Calculated properties

[SevenNet-0 (machine-learned potential)] Co3IrGe4 [C2/m, monoclinic]: lowest q = 0 optical phonon frequency ν_opt (minus sign if imaginary) = 50.31 1/cm
[rigid-ion Morse (force field)] ZrGeO4 [P4/nbm]: volume per atom = 10.4 Å³/atom [experiment: ZrGeO4 (I41/a): volume 10.41 Å³/atom (diffraction)]
[PBEsol+DMFT] CoAu2Sn4 [C2/m, monoclinic]: largest long-lived d-shell local moment in the paramagnetic state = 0.208 μB, max. instantaneous d moment = 1.361 μB, quasiparticle mass renormalization = 1.197
[DFT-PBEsol] V6NiP [P-3, trigonal]: N(E) within ~0.4 eV of E_F = 1.089 states/eV per atom, G_VRH = 108.5 GPa, Young's modulus E in the Hill approximation = 279.8 GPa, highest phonon frequency at q = 0 for the cell used in the calculation = 351.6 1/cm, configurational energy (Pm-3 ordering taken as zero) = -31.72 meV/atom, Hill-averaged Poisson ratio = 0.289
[DD-RSH-CAM] NaAlO2 [P63/mmc, hexagonal]: computed smallest direct gap = 4.797 eV
[DFT-PBEsol] Ba2AuO2I [R-3m, rhombohedral]: volume per atom = 27.8 Å³/atom
[DFT-PBEsol] Ti4Ag3Au5 [I4mm, tetragonal], I4mm ordered phase, 30% dissimilar pairs: ΔH_f = -0.16 eV atom⁻¹
[r2SCAN+D3(BJ)] Cd5MgS3Se3 [P3m1, trigonal]: CBM effective mass = 0.15 m_0
[DFT-PBEsol] TiNb4 [I4/m, tetragonal]: volume per atom = 17.3 Å³/atom
[hybrid DFT (HSE06)] Ag2Bi2ZrO4Se2 [I4/mmm, tetragonal], +1.5% biaxial strain in (001), no Poisson relaxation: computed smallest direct gap = 1.677 eV, median ħω of optical transitions = 4.909 eV
[DFT (r2SCAN)] In4AlAs4Sb [Imm2, orthorhombic]: volume per atom = 28.5 Å³/atom
[SCAN] MgLaLuO4 [Aem2, orthorhombic]: CBM effective mass = 1.21 m_0
[vdW-DF-cx] LiFeI4 [P2/m], no spin (remark: doubtful: it includes the strain energy of another functional's geometry): energy relative to the ferromagnetically initialized state = 515.2 meV per Fe atom
[hybrid DFT (HSE06)] MoCo2CuAl4 [R-3m, rhombohedral]: computed energy gap = 0.00 eV
[DFT (r2SCAN)] Sc2S2Se [Immm], +3% shear strain between [001] and [100]: computed energy gap = 1.59 eV
[WC] HgSnBi2 [Fm-3m], at 4.5 GPa (remark: doubtful): N(E) within ~0.2 eV of E_F = 0.638 states/eV per atom, mean Fermi velocity ⟨v_F⟩ = 8.481 10⁵ m/s
[hybrid DFT (HSE06)] Zn4Cu3 [I4/mmm, tetragonal] (remark: doubtful: it relaxed to a cell whose proportions differ from the given one's by over 8%): computed energy gap = 0.00 eV
[SevenNet-0 (machine-learned potential)] Rh3NiAl4 [P4/mmm, tetragonal]: bulk elastic modulus = 177 GPa
[vdW-DF-C09] MnSiN2 [R-3m, rhombohedral], with the lattice vectors of MnCN2: N(E) within ~0.4 eV of E_F = 0.418 states/eV per atom, largest on-site spin moment = 2.979 μB
[EAM (force field)] TiCo6Al6 [Immm, orthorhombic] (remark: without LO-TO splitting): highest-frequency Γ mode without LO–TO splitting = 347 1/cm
[HSEsol] SiCl3 [R-3], at 1.5 GPa: computed smallest direct gap = 6.357 eV, median ħω of optical transitions = 11.00 eV
[hybrid DFT (HSE06)] ordered WSe0.75Te1.25 [Cm, monoclinic]: computed smallest direct gap = 1.329 eV
[hybrid DFT (HSE06)] ZrVSb [I4/mmm]: computed energy gap = 0.00 eV
[WC] Sc2CrNi9 [P4/mmm, tetragonal]: N(E) within ~0.4 eV of E_F = 0.847 states/eV per atom, spin polarization P close to the Fermi level = 32.02 %, largest on-site spin moment = 1.190 μB